First-principles data

Formula & Space group & System & experiment & Method & Remark & Mean atomic volume [A^3/atom] \\
\hline
NbNi2Al3 & P4/mmm & - & - & PET-OMat-S (machine-learned potential) & - & 13.6 \\
Ga2 Pt1 Rh1 Ti2 & P-6m2 & - & - & DFT (LDA) & - & 14.3 \\
Hg1 S1 Sn1 & Pmn21 & - & - & DFT (LDA) & doubtful: it relaxed to a cell whose proportions differ from the given one's by over 8% & 25.0 \\
Hf2 Re1 S3 Te3 & P3m1 & - & - & r2SCAN+rVV10 & - & 24.9 \\
Ge6 Mo1 Si2 Ti2 W1 & C2 & - & - & DFT-PBEsol & - & 14.8 \\
TiRuAuSn & I-4m2 & - & - & PET-OMAD-S (machine-learned potential) & - & 16.2 \\
As2 Cd1 Mg1 P2 Sr4 & Pm & - & - & DFT-HSE06 & - & 28.2 \\
Pt2 S3 Se3 Zr1 & P3m1 & under 2 GPa & - & rVV10 & - & 20.9 \\
S1 Ti3 & Cmcm & - & - & DFT-HSE06 & - & 14.8 \\
Al1 Ga1 Pb1 Te4 & P4/nbm & - & - & DFT (LDA) & - & 30.4 \\
Al1 B2 In1 P4 & Pmm2 & under 10 GPa & - & DFT-HSE06 & - & 15.5 \\
Na3HF2 & P-3m1 & - & - & SOGGA11 & - & 15.6 \\
Ag1 Au1 S1 & P21/m & -1% isotropic strain within the (100) plane & - & HSE06+D3(BJ) & - & 21.2 \\
Lu1 Mo5 & P4/mmm & - & - & DFT-r2SCAN & - & 17.0 \\
C1 Ge1 Si6 & R3m & uniaxial strain ∥ [1-100]: +0.8% & - & HSEsol & - & 17.9 \\
Bi2 Mg4 Rb1 Sb1 & P4/mmm & - & - & SevenNet-l3i5 (machine-learned potential) & - & 32.6 \\
TiPdPtAu & I-4m2 & - & - & EAM (force field) & - & 16.1 \\
Ca1 I1 N1 Sr1 & R-3m & - & - & DFT-r2SCAN & - & 24.8 \\
La3Cd2 & I4/mmm & - & - & r2SCAN+SOC & - & 31.5 \\
Al4 As1 B2 P5 & P3m1 & -0.75% isotropic strain within the (0001) plane & - & r2SCANh & - & 17.6 \\
Ta4 Ti1 & R-3m & - & - & DFT (LDA) & - & 17.0 \\
In & I4/mmm & uniaxial strain ∥ [110]: +1.6% & unstrained In (I4/mmm): volume = 25.49 Å³/atom (diffraction) & DFT-PBEsol & - & 25.7 \\
L11 PtCu & R-3m & - & - & DFT-HSE06 & - & 13.7 \\
Zr2HfN3 & Immm & - & - & SOGGA & - & 11.6 \\
Co1 Ga4 Ge4 Ni3 & I-42m & uniaxial strain ∥ [110]: -2.4% & - & r2SCAN+rVV10 & - & 14.0 \\
full-Heusler ScCo2Sn & - & - & volume = 14.81 Å³/atom (diffraction) & PET-OMat-S (machine-learned potential) & - & 15.0 \\
Pt1 Rh2 V1 & Ama2 & - & - & PET-OMat-S (machine-learned potential) & - & 14.1 \\
Mg2SiGeSe6 & R3 & - & - & r2SCAN+D3(BJ) & - & 21.5 \\
Sb1 Sc1 Se1 & P4/nmm & - & - & PET-OMat-S (machine-learned potential) & - & 24.3 \\
Al1 Ga3 N3 P1 & R3m & - & - & DFT-PBEsol & - & 13.1 \\
Cu2 O1 & Pn-3m & uniaxial strain ∥ [110]: -3% & unstrained Cu2 O1 (Pn-3m): volume = 12.97 Å³/atom (diffraction) & PET-OMat-S (machine-learned potential) & - & 13.1 \\
Cl1 Ga1 O1 & Pmmn & - & - & SCAN+rVV10 & - & 15.9 \\